Simulation summary

compound  symmetry  system  functional  remark  result  experiment
4Hb-TaS2  P63/mmc  -  rVV10  -  formation energy -1.15 eV/atom  TaS2 (phase not stated): formation enthalpy = -354 kJ/mol, or -1.223 eV/atom (298.15 K)
CoNiPdInSb  Pmm2  1 + 1 superlattice  r2SCAN  -  density of states within about 0.4 eV of the Fermi level 0.694 states/eV per atom; spin polarisation near the Fermi level -22.01 %; largest spin moment on one atom 0.937 μB  -
A15 V₃Ga  -  -  PBEsol  -  formation energy -0.21 eV/atom  -
monoclinic CuPtCo₂O₄  P2/c  2 + 2 superlattice  SevenNet-l3i5 (machine-learned potential)  -  bulk modulus 98 GPa  -
orthorhombic CaUSi₄  Pmma  2 + 2 superlattice  PBEsol  not the ground state  bulk modulus 96 GPa  -
rhombohedral ScSbIn₂O₆  R3  1 + 1 superlattice  PBEsol  -  formation energy -1.95 eV/atom  -
PtAg5  P4/mmm  -  PBEsol  -  volume 16.3 Å³/atom  -
tetragonal V₆GaNi  P4̄m2  2 + 2 superlattice  r2SCAN  -  density 6.954 g/cm³; mean distance to the nearest neighbour 2.376 Å; lattice constant a 4.683 Å; lattice constant c 9.453 Å; mean distance from Ni to its 12 nearest neighbours 2.604 Å; mean distance from Ga to its 12 nearest neighbours 2.649 Å  -
Mo3Rh  Pm-3n  -  PET-MAD-S 1.6 (machine-learned potential)  -  volume 15.2 Å³/atom  -
monoclinic BaNiSn  C2/m  -  LDA  doubtful: it includes the strain energy of another functional's geometry  formation energy -0.44 eV/atom  -
tetragonal TaNbS  P4mm  1 + 1 superlattice  rVV10  -  volume 17.9 Å³/atom  -
cubic MnCr  Pm3̄m  1 + 1 superlattice  LDA  -  volume 10.5 Å³/atom  -
orthorhombic MoPtSi  Pnma  -  PET-MAD-S 1.6 (machine-learned potential)  -  elastic Debye temperature 359.8 K  -
tetragonal La₂FeRuGe₂  P4̄m2  1 + 1 superlattice  LDA  doubtful: it includes the strain energy of another functional's geometry  formation energy -0.60 eV/atom  -
Zr8MnNi  C2/m  1 + 1 superlattice  BEEF-vdW  -  density of states within about 0.4 eV of the Fermi level 1.256 states/eV per atom  -
trigonal LiYbAg₂SbP  P3̄m1  2 + 2 superlattice  HSE06  -  calculated band gap 0.00 eV  -
rhombohedral Ta₂Cr₃Co  R3̄m  -  PBEsol  -  volume 13.1 Å³/atom  -
tetragonal ordered Mo₀.₅W₀.₅FePt₂  P4/mmm  1 + 1 superlattice  r2SCAN  -  bulk modulus 250 GPa  -
tetragonal SrPtSi₂Ge  I4mm  -  HSE06  -  calculated band gap 0.00 eV  -
cubic CuAl  Pm3̄m  -  rSCAN  -  density of states within about 0.4 eV of the Fermi level 0.300 states/eV per atom  -
orthorhombic NbNiGe  Pnma  -  optB88-vdW  -  density of states within about 0.4 eV of the Fermi level 0.625 states/eV per atom  -
In3Ga3P4As2  C222  2 + 2 superlattice  LDA  doubtful: it includes the strain energy of another functional's geometry  formation energy -0.26 eV/atom  -
tetragonal RbCuC₂  P4₂/mmc  -  PBEsol  -  volume 24.6 Å³/atom  volume = 25.13 Å³/atom (diffraction)
orthorhombic Rb₂AgP  Cmcm  -  PBEsol  -  volume 30.2 Å³/atom  -